First-principles data

RuGaGe [F-43m] by OFR2 -> density of states within about 0.2 eV of the Fermi level 0.562 states/eV per atom, mean Fermi velocity 6.968 10⁵ m/s
tetragonal Ta₂Hf₅ [I4/mmm] by vdW-DF -> density of states within about 0.2 eV of the Fermi level 1.544 states/eV per atom
tetragonal MnFeZn₄ [P4/mmm], +1.6% uniaxial strain along [100] by TM -> density of states within about 0.2 eV of the Fermi level 0.537 states/eV per atom, spin polarisation near the Fermi level -28.23 %, largest spin moment on one atom 3.088 μB
γ′-tetracobalt nitride by WC -> density of states within about 0.2 eV of the Fermi level 1.358 states/eV per atom, spin polarisation near the Fermi level -79.83 %, largest spin moment on one atom 1.912 μB; vs measured: Co4N (Pm-3m): ordered moment = 1.48 μB (film, for Co, 300 K, XMCD)
LaAgAlSi2 [I4mm] by r2SCAN+D3(BJ)-ATM -> density of states within about 0.2 eV of the Fermi level 0.231 states/eV per atom
rhombohedral ScNbP₂ [R3m] by SCAN -> density of states within about 0.2 eV of the Fermi level 0.071 states/eV per atom
tetragonal SrCuZnGa₂ [I4̄m2] by vdW-DF-cx -> density of states within about 0.2 eV of the Fermi level 0.447 states/eV per atom
cubic Zr₃NbN₄ [Pm3̄m] by DFT (PBEsol) -> density of states within about 0.2 eV of the Fermi level 0.398 states/eV per atom, shear modulus (Hill average) 159.5 GPa, Young's modulus (Hill average) 402.9 GPa, elastic constant C11 642.4 GPa, elastic constant C12 104.2 GPa, elastic constant C44 110.8 GPa
rhombohedral CuSnS₃ [R3̄], -1.5% uniaxial strain along [0001] by rSCAN -> density of states within about 0.2 eV of the Fermi level 0.691 states/eV per atom
monoclinic Au₂Ge₂BiSb [Pm], -1% uniaxial strain along [001] by WC -> density of states within about 0.2 eV of the Fermi level 0.448 states/eV per atom
tetragonal Sb₂CrO₂Te₃ [I4/mmm] by AM05 -> density of states within about 0.2 eV of the Fermi level 0.565 states/eV per atom, spin polarisation near the Fermi level 21.61 %, largest spin moment on one atom 3.182 μB
orthorhombic TaTiAu₈ [Cmmm] by DFT (PBEsol) -> density of states within about 0.2 eV of the Fermi level 0.528 states/eV per atom, shear modulus (Hill average) 41.56 GPa, Young's modulus (Hill average) 115.6 GPa, Poisson's ratio (Hill average) 0.391, longitudinal speed of sound in a polycrystal 3.613 km/s, transverse speed of sound in a polycrystal 1.530 km/s